{"compound": "MnAl6", "space_group": "Cmcm", "system": "Si substituting for Al (site 2 of 3), 4.17% Si", "method": "r2SCAN+rVV10", "average DOS within approximately ±0.4 eV of the Fermi level [states/eV per atom]": 0.304}
{"compound": "NiCo6Ti5", "space_group": "C2/m", "method": "PBEsol", "average DOS within approximately ±0.4 eV of the Fermi level [states/eV per atom]": 0.805}
{"compound": "AlWO4", "space_group": "Cmmm", "system": "B_{O} (next to 1 Al and 2 W), with 6.25% boron", "method": "MN12-L", "average DOS within approximately ±0.4 eV of the Fermi level [states/eV per atom]": 0.130}
{"compound": "Si7C3", "space_group": "I-4m2", "system": "neutral V_{Si} (site 2 of 4), 50-atom host supercell", "method": "r2SCAN", "average DOS within approximately ±0.4 eV of the Fermi level [states/eV per atom]": 0.057}
{"compound": "Al2CuAg2", "space_group": "R3m", "method": "MS1", "average DOS within approximately ±0.4 eV of the Fermi level [states/eV per atom]": 0.290}
{"compound": "W3TaS2Se6", "space_group": "Pm", "system": "neutral W_{Se} (site 5 of 6), 24-atom host supercell", "method": "OFR2", "average DOS within approximately ±0.4 eV of the Fermi level [states/eV per atom]": 0.420}
{"compound": "Ti2Sr2As2OF2", "space_group": "I4/mmm", "system": "Mn_{Ti}, with 12.5% manganese", "method": "r2SCAN", "average DOS within approximately ±0.4 eV of the Fermi level [states/eV per atom]": 0.243, "spin polarization around the Fermi energy [%]": -23.75, "net spin magnetisation per cell [Bohr magnetons]": 1.895, "largest local spin magnetic moment μ_spin [Bohr magnetons]": 3.817}
{"compound": "D03 Fe3Ge", "experiment": "Fe3Ge (Pm-3m): ordered moment 2.2 μB (for Fe, magnetization and Mossbauer spectroscopy)", "method": "PBEsol", "average DOS within approximately ±0.4 eV of the Fermi level [states/eV per atom]": 0.891, "spin polarization around the Fermi energy [%]": 1.65, "largest local spin magnetic moment μ_spin [Bohr magnetons]": 2.566}